First-principles data

Compound	Symmetry	Method	Result	lab value
InSb	P4_2/mnm, no. 136	r2SCAN+rVV10	in-plane (ab) electron effective mass 0.022 m_0; electron mass parallel to the c-axis 0.023 m_0	InSb (F-43m): electron mass 0.014 m_e; InSb (phase not stated): electron mass 0.014 m_e (isotropic, approximate)
GeHgSe	Pmn2_1, no. 31	r2SCAN+rVV10	effective mass of electrons along the crystallographic a axis 0.16 m_0; electron mass parallel to the b-axis 0.30 m_0; electron mass parallel to the c-axis 0.36 m_0	-
RuOF2	Immm	r2SCAN+rVV10	electron mass parallel to the b-axis 0.16 m_0; effective mass of electrons along the crystallographic a axis 14 m_0	-
Al2S3	Cmc2_1, no. 36	r2SCAN+rVV10	electron mass parallel to the c-axis 0.42 m_0; effective mass of electrons along the crystallographic a axis 0.66 m_0; electron mass parallel to the b-axis 0.78 m_0	-
CrI6MnTl	P312, no. 149	r2SCAN+U+rVV10	in-plane (ab) electron effective mass 1.1 m_0; electron mass parallel to the c-axis 0.95 m_0	-
Ag2F7Si	C2/c, no. 15	r2SCAN+rVV10	electron eff. mass (15° off the (100) normal) 2.2 m_0; electron effective mass m_e* at 15° from c 3.7 m_0	-
PbMnIrO6	P-31c	r2SCAN+U	in-plane (ab) electron effective mass 13 m_0	-
K5BaH7	Cmcm	r2SCAN	electron mass parallel to the b-axis 0.45 m_0; effective mass of electrons along the crystallographic a axis 0.68 m_0; electron mass parallel to the c-axis 2.5 m_0	-
AsMnO4	Cc, no. 9	r2SCAN+U	effective electron mass at 3° to the a direction 0.75 m_0; electron m* at 3° relative to the a–b plane normal 15 m_0; electron mass parallel to the b-axis 16 m_0	-
Li3USn2S6	C2/m	r2SCAN	effective electron mass at 8° to the a direction 5.3 m_0; electron mass parallel to the b-axis 13 m_0; electron m* at 8° relative to the a–b plane normal 14 m_0	-
CeLi2Se4Sm	P2/m, no. 10	r2SCAN	electron mass 10° off the [10−1] direction 0.54 m_0; electron mass parallel to the b-axis 0.60 m_0; electron mass 13° off the [101] direction 0.63 m_0	-
AuNaSe3U	Cmcm, no. 63	r2SCAN+rVV10	electron mass parallel to the c-axis 1.3 m_0; effective mass of electrons along the crystallographic a axis 6.5 m_0	-
CaReO4Cl·2H2O	Cmcm	r2SCAN	effective mass of electrons along the crystallographic a axis 1.6 m_0; electron mass parallel to the c-axis 1.8 m_0; electron mass parallel to the b-axis 3.0 m_0	-
CeDyS3	Pnma, no. 62	r2SCAN	electron mass parallel to the b-axis 0.46 m_0; electron mass parallel to the c-axis 0.57 m_0; effective mass of electrons along the crystallographic a axis 0.59 m_0	-
NO3Tl-III	-	r2SCAN	effective mass of electrons along the crystallographic a axis 3.2 m_0; electron mass parallel to the b-axis 3.5 m_0; electron mass parallel to the c-axis 3.7 m_0	-
K3NS2O6·H2O	P-1, no. 2	r2SCAN	electron effective mass at 18° from the normal to the ac plane 0.53 m_0; effective electron mass at 23° to the a direction 0.54 m_0; electron mass 21° off the [11−1] direction 0.57 m_0	-
EuZnH4	Pnma	r2SCAN	electron mass parallel to the b-axis 1.0 m_0; electron mass parallel to the c-axis 1.0 m_0; effective mass of electrons along the crystallographic a axis 1.4 m_0	-
RbCrSnSe4	Pm	r2SCAN+rVV10	effective mass of electrons along the crystallographic a axis 0.33 m_0; electron mass parallel to the b-axis 0.52 m_0; m_e* (⊥ ab) 4.5 m_0	-
As4BrO6Tl	P6/mmm, no. 191	r2SCAN+rVV10	in-plane (ab) electron effective mass 0.73 m_0; electron mass parallel to the c-axis 2.7 m_0	-
AsAuTe	Pca2_1, no. 29	r2SCAN+rVV10	electron mass parallel to the c-axis 0.22 m_0; electron mass parallel to the b-axis 0.29 m_0; effective mass of electrons along the crystallographic a axis 0.35 m_0	-
ordered Ba0.5Ca0.5Te	Pmmn, no. 59	r2SCAN+rVV10	effective mass of electrons along the crystallographic a axis 0.36 m_0; electron mass parallel to the b-axis 0.40 m_0; electron mass parallel to the c-axis 0.40 m_0	-
CaF6NaTl	P4_2nm, no. 102	r2SCAN	in-plane (ab) electron effective mass 0.88 m_0; electron mass parallel to the c-axis 0.89 m_0	-
MgCN2	I-42d	r2SCAN	in-plane (ab) electron effective mass 0.67 m_0; electron mass parallel to the c-axis 0.84 m_0	-
Ca2K2O6Os	C2/m, no. 12	r2SCAN	electron mass parallel to the b-axis 19 m_0; effective electron mass at 2° to the a direction 22 m_0	-